Computed values

compound & symmetry & system & functional & remark & volume per atom [Å³/atom] & lab value \\
\hline
Ag2SiS3 & No. 9 & uniaxially strained by -3% along [010] & HSE06 & - & 21.4 & - \\
Na3Ag2AuF6 & No. 12 & +1.6% isotropic strain within the (001) plane & PBEsol & - & 15.3 & - \\
Cu2ZnSiS2Te2 & No. 5 & +0.75% isotropic strain within the (001) plane & HSE06 & - & 22.4 & - \\
AlP & No. 187 & - & r²SCAN & - & 16.6 & - \\
LaAg2InO4 & P-3m1 & - & rev-vdW-DF2 & - & 17.3 & - \\
MAX-phase Mo2GaC & - & - & PET-OMat-S (machine-learned potential) & - & 13.5 & - \\
RbK2LaCl6 & No. 146 & uniaxially strained by +3% along [0001] & PET-MAD-S 1.6 (machine-learned potential) & - & 36.5 & - \\
orthorhombic CuGeO3 & - & uniaxially strained by -1.5% along [010] & HSE06+D3(BJ) & not the ground state & 11.7 & unstrained CuGeO3 (Pmma): volume 11.95 Å³/atom (diffraction) \\
wurtzite SiGe & - & -2.4% isotropic strain within the (0001) plane & PBEsol & - & 20.4 & - \\
ZrAgAl2 & No. 123 & - & EAM (force field) & - & 18.4 & - \\
CdGaSbTe & No. 160 & +0.75% isotropic strain within the (0001) plane & PBEsol & - & 31.6 & - \\
Mg5Y & Cmmm & - & HSE06 & - & 24.6 & - \\
HfIrAu2 & No. 123 & - & rev-vdW-DF2 & - & 17.0 & - \\
Ca6Se3TeS2 & No. 12 & - & PBEsol & - & 25.3 & - \\
Mg2Al2S2Se3 & No. 164 & uniaxially strained by -4.5% along [1-100] & PET-OMAD-S+D3(BJ) (machine-learned potential) & - & 20.4 & - \\
Mo4Ni3 & No. 191 & - & PBEsol & - & 13.1 & - \\